Mn2RhPt (Fm-3m), transition: Curie by PBE force theorem, mean field => TC (MFA, magnetic force theorem) 287 K
K2NiF4-type Rb2MgF4 by r2SCAN+rVV10 => shear modulus 23 GPa, Young's modulus E 60 GPa
O'3-NaNiO2 (C2/m) by r2SCAN+U => mean atomic volume 10 Å³ per atom [measured: volume = 9.98 Å³/atom (diffraction)]
V3WAl2C2 (P3m1) by r²SCAN => heat of formation -0.5 eV per atom
BiMnSe2I (C2/m) by r2SCAN+rVV10 => transport spin polarization for the optimal current direction 0.0 %, largest altermagnetic band splitting 0.00 eV, average altermagnetic spin splitting 0.000 eV
Li3BeO(PO4) (Pna21) by HSE => mean atomic volume 9 Å³ per atom
La2MgSnO6 (P2_1/c) by r²SCAN => heat of formation -3.1 eV per atom
Ba3As4O12Br2 (P-3) by r2SCAN+rVV10 => crystallographic density Dx 4.86 g cm⁻³, formation energy ΔEcp relative to the most competing phases 24 meV/atom, E_coh 4.71 eV per atom
Al2SbAsO6 (R3) by HSE => computed Eg (direct) 5.11 eV
Ba(OH)2 (I4mm) by r2SCAN+rVV10 => mean atomic volume 14 Å³ per atom [measured: Ba(OH)2 (P21/c): volume = 12.65 Å³/atom (10 K, diffraction)]
Li3CaMg2N3 (R3m) by r²SCAN => net magnetic moment μ 0.0 μB per atom
Ca3ZnCr8O16 (P-4m2) by r2SCAN+U => crystallographic density Dx 4.47 g cm⁻³
TiCoOsGa (F-43m) by r²SCAN => shear modulus 121 GPa, Young's modulus E 309 GPa
PdF3 (R-3) by r²SCAN => heat of formation -1.5 eV per atom [measured: formation enthalpy = -967.4 kJ/mol for Pd2F6 (298.15 K, fluorine bomb calorimetry)]
SrMn2P2F (I4/mmm) by r²SCAN => heat of formation -1.7 eV per atom
Fe2ScVO6 (R3) by r2SCAN+U => mean atomic volume 11 Å³ per atom